DFT results

UGe3 (space group Pm-3m) by DFT-PBEsol -> volume per atom 17.8 Å^3/atom [experiment: volume = 18.60 Å³/atom (diffraction)]
MoTa2S4Se2 (space group P3m1) by HSE06+D3(BJ) (remark: doubtful: it includes the strain energy of another functional's geometry) -> ΔEf -1.06 eV per atom
InGeP (space group P3m1), (0001) plane strained biaxially by +1.5% by PET-OMat-S (machine-learned potential) -> strain-induced change in total energy 4.425 meV/atom, mean in-plane normal stress in the tension-positive convention 1.792 GPa
PdCuMg4Ge2 (space group P-6m2) by DFT-r2SCAN -> volume per atom 17.7 Å^3/atom
SnPb3Te4 (space group C2/m) by DFT (LDA) -> calculated Eg^dir 0.473 eV
InLiGeS4 (space group I-4) by DFT-PBEsol -> electron effective mass m* 0.35 m₀
GeAsSe (space group Pnna) by r2SCAN+D3(BJ) -> volume per atom 25.6 Å^3/atom [experiment: volume = 24.94 Å³/atom (diffraction)]
AlAgPtSc (space group F-43m), in the unit cell of ScPtCuAl by DFT-PBEsol -> mean density of states in a window of roughly ±0.2 eV centred on EF 0.438 states/eV per atom, average vF 5.786 10⁵ m/s, arithmetic mean of the Voigt and Reuss shear moduli 48.14 GPa, polycrystalline Young's modulus (Hill) 133.7 GPa, elastic modulus C11 230.7 GPa, elastic modulus C12 184.6 GPa
Cr4ZrSe8 (space group P-3m1), on the lattice of Cr4TiSe8 by DFT-r2SCAN -> calculated energy gap 0.00 eV
Sr4AuZn3 (space group Pmm2), -1% biaxial strain in the (001) plane by r2SCAN+D4+SOC -> mean density of states in a window of roughly ±0.2 eV centred on EF 0.721 states/eV per atom
In2Al5As4P3 (space group R3m) by DFT-HSE06 -> unit-cell parameter a 4.033 Å, unit-cell parameter c 69.37 Å, crystallographic density Dx 3.859 g/cm^3, mean nearest-neighbor separation 2.451 Å, smallest first-neighbour distance of aluminum 2.372 Å, largest Al–ligand distance in the first coordination shell 2.467 Å
Pd5Mo3 (space group Pmm2) by EAM (force field) -> arithmetic mean of the Voigt and Reuss shear moduli 25.38 GPa, polycrystalline Young's modulus (Hill) 71.69 GPa, Poisson's ratio from the Hill-averaged bulk and shear moduli 0.412, longitudinal acoustic velocity (polycrystalline average) 3.989 km s⁻¹, transverse wave speed cT in a polycrystalline solid 1.542 km s⁻¹, elastic Debye temperature θD 206.8 K
CdBH5 (space group C2/c) by DFT-HSE06 -> electron effective mass m* 0.60 m₀
CoCu (space group Pm-3m) by DFT-PBEsol -> mean density of states in a window of roughly ±0.2 eV centred on EF 0.862 states/eV per atom, average vF 3.312 10⁵ m/s, spin polarization around the Fermi energy -66.10 %, maximum atom-resolved spin moment 1.436 μ_B
PdGe2 (space group Cmce) by PET-OMat-S (machine-learned potential) -> bulk modulus B0 105 GPa
SnCoTl2Te4 (space group I-42m) by DFT-r2SCAN -> maximum atom-resolved spin moment 2.351 μ_B
WZnGa2 (space group I-4m2) by DFT-PBEsol (remark: without LO-TO splitting) -> ω_max(Γ) 240 1/cm
OsLiCs2C6N6 (space group Fm-3m) by DFT (LDA) (remark: doubtful: it includes the strain energy of another functional's geometry) -> ΔEf -0.14 eV per atom
ZnAu5Ag4 (space group P2/m), [100] axis strained uniaxially by +0.5% by DFT-r2SCAN -> volume per atom 17.1 Å^3/atom
SrAs2O6 (space group P-31m), 7.5 GPa by DFT-r2SCAN -> unit-cell parameter a 4.825 Å, unit-cell parameter c 5.282 Å, crystallographic density Dx 5.199 g/cm^3, mean nearest-neighbor separation 1.894 Å, mean distance between the arsenic site and the 6 closest atoms 1.824 Å [experiment: SrAs2O6 (PbSb2O6 type, P-31m) at ambient pressure: a = 4.85, c = 5.41 Å]
Ti2HfTe6 (space group P-31m), (0001) plane strained biaxially by -2.4% by r2SCAN+D3(BJ) -> volume per atom 27.5 Å^3/atom
TiSi3O8 (space group P2/m), under biaxial strain of +1.5% in the (001) plane, other dimensions fixed by optB88-vdW -> calculated Eg^dir 1.215 eV
Sc2CdO4 (space group Fd-3m), 4 GPa by DFT-HSE06 -> Poisson's ratio from the Hill-averaged bulk and shear moduli 0.341, longitudinal acoustic velocity (polycrystalline average) 7.176 km s⁻¹, transverse wave speed cT in a polycrystalline solid 3.526 km s⁻¹, elastic Debye temperature θD 504.2 K
KCo2Se2 (space group I4/mmm) by DFT-PBEsol -> mean density of states in a window of roughly ±0.2 eV centred on EF 0.791 states/eV per atom, spin polarization around the Fermi energy 31.99 %, maximum atom-resolved spin moment 0.790 μ_B, magnetocrystalline anisotropy energy (positive for an easy axis) -0.223 meV/atom, magnetocrystalline anisotropy constant K (K > 0 for an easy axis) -1.891 MJ/m³, atomic orbital magnetic moment (most magnetic element) 0.019 μ_B [experiment: ordered moment = 0.72 μB (single crystal, for Co, SQUID-VSM magnetisation)]
Ba2IrO4 (space group I4/mmm), -1% biaxial strain in the (001) plane by HISS+SOC -> calculated energy gap 0.00 eV [experiment: Ba2IrO4 (I4/mmm): band gap = 0.11 eV (film, 295 K, optical absorption edge)]
PbSnFe10 (space group C2/m) by PBEsol+DMFT -> largest long-lived d-shell local moment in the paramagnetic state 2.417 μ_B, maximum equal-time d-shell moment 2.662 μ_B
NiSe2 (space group R-3m), in the unit cell of NiS2 by r2SCAN+D3(BJ) (remark: doubtful: it relaxed to a cell whose proportions differ from the given one's by over 8%) -> mean density of states in a window of roughly ±0.2 eV centred on EF 0.599 states/eV per atom, average vF 4.138 10⁵ m/s
RhYH6 (space group R-3m) by TASK -> hole effective mass mh* harmonically averaged over directions 0.280 m₀
orthorhombic AlAgO2, (001) plane strained biaxially by -1% by DFT-HSE06 -> calculated Eg^dir 2.647 eV, median energy of optical transitions 10.05 eV
NbMnGa (space group P63/mmc) by DFT-HSE06 (remark: doubtful: it includes the strain energy of another functional's geometry) -> ΔEf -0.17 eV per atom
Ga2TlAg3Se6 (space group I-4) by DFT-r2SCAN -> arithmetic mean of the Voigt and Reuss shear moduli 15.24 GPa, polycrystalline Young's modulus (Hill) 41.73 GPa, elastic modulus C11 67.89 GPa, elastic modulus C12 46.95 GPa, elastic modulus C13 46.68 GPa
Al4B3P3As4 (space group R3m), [0001] axis strained uniaxially by +1.5% by SCAN -> electron effective mass m* 0.32 m₀